DFT results

Formula  Space group  Method  Formation energy from the elements [eV atom⁻¹]  experiment
La2Rh3ZnSi4  P-4m2  r2SCAN  -0.92  -
Pd8Si2P  C2/m  r2SCAN  -0.58  -
monoclinic Ca$_{2}$N$_{4}$SnZr  P2/m  r2SCAN  -1.14  -
Sc2O(TeO3)2  C2/c  r2SCAN  -2.28  -
Ba3NiSb2O9  P63mc  r²SCAN+U  -2.34  -
ScHfZrRh  P4mm  r2SCAN  -0.48  -
triclinic C$_{16}$H$_{18}$N$_{2}$Zn  P$\bar{1}$  r²SCAN+rVV10  0.02  -
tetragonal IrRhSc$_{2}$  P4/mmm  r2SCAN  -1.10  -
orthorhombic CuHf$_{3}$Rh$_{4}$  Pmmm  r2SCAN  -0.84  -
rhombohedral Au$_{4}$CaInY$_{2}$  R$\bar{3}$m  r2SCAN  -0.83  -
monoclinic CoNiZr$_{3}$  C2/m  r2SCAN  -0.19  -
NbRu6In5  Cmmm  r2SCAN  -0.12  -
orthorhombic Ag$_{4}$BaSi$_{2}$  Cmmm  r2SCAN  -0.16  -
Mn$_{2}$Ti Laves phase  -  r2SCAN  -0.13  formation enthalpy -86.75 kJ/mol (298 K, drop calorimetry)
orthorhombic BaLa$_{4}$O$_{8}$Sr  Pmc2$_{1}$  r2SCAN  -3.43  -
V2Os3Si2  R3m  r2SCAN  -0.45  -